First-principles data

cubic germanium telluride in Fm3̄m, under biaxial strain of -3% in the (001) plane by PBE (remark: doubtful) => ΔE vs. the undeformed cell 24.92 meV atom⁻¹
manganese diboride in P6/mmm, under biaxial strain of +3% in the (0001) plane by AM05 => DOS within ~0.4 eV of EF 0.279 states/eV per atom, maximum local spin moment 2.178 Bohr magnetons, ΔE vs. the undeformed cell 25.17 meV atom⁻¹, average of the two in-plane principal stresses (tension taken as positive) 17.86 GPa; vs measured: unstrained MnB2 (P6/mmm): ordered moment = 2.6 μB (powder, for Mn, neutron diffraction)